Simulation summary

formula  space group  case  lab value  functional  remark  result
ordered Zn2Ge0.5Si0.5O4  I-4  uniaxial strain ε = +2% along [110]  -  rigid-ion Morse (force field)  -  ΔE vs. the undeformed cell 1.397 meV per atom; σ (uniaxial, tension positive) 1.959 GPa
rhombohedral BaTiO3  -  uniaxial strain ε = -2% along [0001]  unstrained BaTiO3 (R3m): volume 12.84 Å³/atom (diffraction)  DFT-PBE  -  V/N 13.3 A^3/atom
P2O3  Fd-3m  -  P2O3 (P21/m): volume 16.60 Å³/atom (diffraction)  DFT (LDA)  -  V/N 15.2 A^3/atom
CdHgBeTe3  P3m1  uniaxial strain ε = +0.75% along [1-100]  -  MACE-MPA-0 (machine-learned potential)  -  V/N 32.1 A^3/atom
MoSn4S10  P-3m1  -  -  rVV10  -  lowest zone-center optical phonon frequency (negative if imaginary) -134.9 cm^-1
YGa2AlN4  Pm  -  -  revTPSS  doubtful: it includes the strain energy of another functional's geometry  formation energy per atom -0.87 eV atom⁻¹
WC-type MoN  P-6m2  -  -  r2SCAN+rVV10  -  DOS at the Fermi level 0.520 states/eV per atom; average vF 6.631 10⁵ m/s
Ba2TiSi2O8  P4bm  -  -  DFT (LDA)  doubtful  hole conductivity effective mass (directional harmonic mean) 2.012 m_0